formula & symmetry & system & method & remark & result & experimental value \\
\hline
BAs & P6$_3$/mmc & - & rev-vdW-DF2 & doubtful & lattice constant c 7.326 angstrom & - \\
WMoN$_2$ & P3m1 & -3% biaxial strain in the (10-10) plane & PBE & - & lattice constant c 6.161 angstrom; mass density 10.86 g/cm^3; average nearest-neighbour interatomic distance 1.968 angstrom; shortest bond length from W to its first coordination sphere 1.963 angstrom; largest W–ligand distance in the first coordination shell 2.082 angstrom; strain along the (10$\bar{1}$0) plane normal 5.501 % & - \\
IrPd$_2$NiGe$_2$ & P$\bar{4}$m2 & -1.2% uniaxial strain along [100] & PBEsol & - & lattice constant c 6.372 angstrom; mass density 11.82 g/cm^3; average nearest-neighbour interatomic distance 2.422 angstrom; shortest bond length from Ge to its first coordination sphere 2.417 angstrom; largest Ge–ligand distance in the first coordination shell 2.703 angstrom; mean lateral strain ε$_{lat}$ 0.494 % & - \\
In$_3$GaPAs$_3$ & R3m & -3% uniaxial strain along [11-20] & PBEsol & - & lattice constant c 41.47 angstrom; mass density 5.396 g/cm^3; average nearest-neighbour interatomic distance 2.533 angstrom; shortest bond length from As to its first coordination sphere 2.453 angstrom; largest As–ligand distance in the first coordination shell 2.620 angstrom; mean lateral strain ε$_{lat}$ 0.831 % & - \\
CdZnS$_2$ & P$\bar{4}$m2 & -1.5% uniaxial strain along [100] & PBE & - & lattice constant c 5.801 angstrom; mass density 4.396 g/cm^3; average nearest-neighbour interatomic distance 2.416 angstrom; shortest bond length from Zn to its first coordination sphere 2.370 angstrom; largest Zn–ligand distance in the first coordination shell 2.378 angstrom; mean lateral strain ε$_{lat}$ 0.466 % & - \\
InB3N2P2 & P-6m2 & - & rev-vdW-DF2 & doubtful & lattice constant c 13.41 angstrom & - \\
YNi$_4$B & P6/mmm & +1.2% biaxial strain in the (10-10) plane & r²SCAN & - & lattice constant c 6.965 angstrom; mass density 7.497 g/cm^3; average nearest-neighbour interatomic distance 2.240 angstrom; shortest bond length from B to its first coordination sphere 2.026 angstrom; largest B–ligand distance in the first coordination shell 2.040 angstrom; strain along the (10$\bar{1}$0) plane normal -0.911 % & - \\
LuNbO$_4$ & P2$_1$ & - & PBEsol & doubtful & lattice constant c 5.306 angstrom; average nearest-neighbor distance at the 7-coordinate Lu site 2.246 angstrom & - \\
MgZnSi$_2$As$_4$ & I$\bar{4}$ & -3.6% uniaxial strain along [110] & r²SCAN & - & lattice constant c 11.10 angstrom; mass density 4.192 g/cm^3; average nearest-neighbour interatomic distance 2.386 angstrom; shortest bond length from Si to its first coordination sphere 2.349 angstrom; largest Si–ligand distance in the first coordination shell 2.370 angstrom; mean lateral strain ε$_{lat}$ 0.994 % & - \\
Co$_3$Ni$_4$Cu & P3m1 & -1% biaxial strain in the (10-10) plane & PBEsol & - & lattice constant c 15.93 angstrom; mass density 9.498 g/cm^3; average nearest-neighbour interatomic distance 2.417 angstrom; shortest bond length from Cu to its first coordination sphere 2.432 angstrom; largest Cu–ligand distance in the first coordination shell 2.504 angstrom; strain along the (10$\bar{1}$0) plane normal 0.808 % & - \\
Pb$_2$FeTaO$_6$ & P4/mmm & -2% biaxial strain in the (100) plane & PBE & - & lattice constant c 8.082 angstrom; mass density 9.717 g/cm^3; average nearest-neighbour interatomic distance 2.108 angstrom; shortest bond length from O to its first coordination sphere 1.954 angstrom; largest O–ligand distance in the first coordination shell 2.059 angstrom; strain along the (100) plane normal 1.386 % & - \\
MnFe2Al & I4/mmm & -1% biaxial strain in the (100) plane & PBEsol & - & lattice constant c 5.534 angstrom; mass density 7.449 g/cm^3; average nearest-neighbour interatomic distance 2.398 angstrom; shortest bond length from Mn to its first coordination sphere 2.398 angstrom; largest Mn–ligand distance in the first coordination shell 2.425 angstrom; strain along the (100) plane normal 0.515 % & - \\
B$_2$NSb & P$\bar{6}$m2 & - & rev-vdW-DF2 & doubtful & lattice constant c 6.290 angstrom & - \\
Li$_2$CdZnF$_6$ & R3 & -1% biaxial strain in the (11-20) plane & PBEsol & - & lattice constant c 13.94 angstrom; mass density 4.618 g/cm^3; average nearest-neighbour interatomic distance 1.965 angstrom; shortest bond length from Li to its first coordination sphere 1.914 angstrom; largest Li–ligand distance in the first coordination shell 2.190 angstrom; strain along the (11$\bar{2}$0) plane normal 0.902 % & - \\
ScAlN$_2$ & P4/mmm & +1.5% biaxial strain in the (100) plane & PBE & - & lattice constant c 4.413 angstrom; mass density 3.977 g/cm^3; average nearest-neighbour interatomic distance 2.175 angstrom; shortest bond length from Al to its first coordination sphere 2.175 angstrom; largest Al–ligand distance in the first coordination shell 2.207 angstrom; strain along the (100) plane normal -0.546 % & - \\
MgZnTe2 & R3m & -1% uniaxial strain along [11-20] & PBEsol & - & lattice constant c 21.89 angstrom; mass density 4.697 g/cm^3; average nearest-neighbour interatomic distance 2.667 angstrom; shortest bond length from Zn to its first coordination sphere 2.631 angstrom; largest Zn–ligand distance in the first coordination shell 2.675 angstrom; mean lateral strain ε$_{lat}$ 0.304 % & - \\
CdZn$_2$In$_2$O$_6$ & R3m & +0.8% biaxial strain in the (11-20) plane & PBEsol & - & lattice constant c 43.42 angstrom; mass density 6.326 g/cm^3; average nearest-neighbour interatomic distance 2.047 angstrom; shortest bond length from In to its first coordination sphere 1.994 angstrom; largest In–ligand distance in the first coordination shell 2.264 angstrom; strain along the (11$\bar{2}$0) plane normal -0.885 % & - \\
Sc3GaO6 & R3 & +1.5% biaxial strain in the (11-20) plane & r²SCAN & - & lattice constant c 14.28 angstrom; mass density 4.366 g/cm^3; average nearest-neighbour interatomic distance 2.020 angstrom; shortest bond length from Sc to its first coordination sphere 2.042 angstrom; largest Sc–ligand distance in the first coordination shell 2.241 angstrom; strain along the (11$\bar{2}$0) plane normal -1.310 % & - \\
Mn$_3$IrN & P$\bar{4}$m2 & -0.8% uniaxial strain along [100] & PBE & - & lattice constant c 3.865 angstrom; mass density 10.74 g/cm^3; average nearest-neighbour interatomic distance 2.071 angstrom; shortest bond length from Mn to its first coordination sphere 1.921 angstrom; largest Mn–ligand distance in the first coordination shell 1.938 angstrom; mean lateral strain ε$_{lat}$ 0.171 % & - \\
SrAuBi & P6$_3$/mmc & -0.5% biaxial strain in the (10-10) plane & PBE & - & lattice constant c 8.854 angstrom; mass density 8.926 g/cm^3; average nearest-neighbour interatomic distance 3.076 angstrom; shortest bond length from Bi to its first coordination sphere 2.824 angstrom; largest Bi–ligand distance in the first coordination shell 2.828 angstrom; strain along the (10$\bar{1}$0) plane normal 0.345 % & unstrained SrAuBi (P63/mmc): a = 4.792, c = 8.674 Å (295 K, X-ray diffraction) \\
TiFeI$_6$ & R3 & - & rVV10 & doubtful & lattice constant c 19.67 angstrom & - \\
Bi$_3$Se$_4$ & R$\bar{3}$m & +1.6% uniaxial strain along [11-20] & PBE+D3(BJ) & - & lattice constant c 37.27 angstrom; mass density 7.922 g/cm^3; average nearest-neighbour interatomic distance 2.886 angstrom; shortest bond length from Bi to its first coordination sphere 2.833 angstrom; largest Bi–ligand distance in the first coordination shell 3.158 angstrom; mean lateral strain ε$_{lat}$ -0.894 % & unstrained Bi3Se4 (rhombohedral, related to tetradymite, R-3m): a = 4.23, c = 40.5 Å (hexagonal axes, electron diffraction) \\
SrAuAs & P6$_3$/mmc & -1.5% biaxial strain in the (10-10) plane & PBE & - & lattice constant c 8.477 angstrom; mass density 7.992 g/cm^3; average nearest-neighbour interatomic distance 2.847 angstrom; shortest bond length from Sr to its first coordination sphere 3.340 angstrom; largest Sr–ligand distance in the first coordination shell 3.395 angstrom; strain along the (10$\bar{1}$0) plane normal 0.921 % & - \\
VMoZn$_6$ & P4/mmm & +1.6% biaxial strain in the (100) plane & PBEsol & - & lattice constant c 7.692 angstrom; mass density 8.179 g/cm^3; average nearest-neighbour interatomic distance 2.654 angstrom; shortest bond length from V to its first coordination sphere 2.648 angstrom; largest V–ligand distance in the first coordination shell 2.692 angstrom; strain along the (100) plane normal -1.485 % & - \\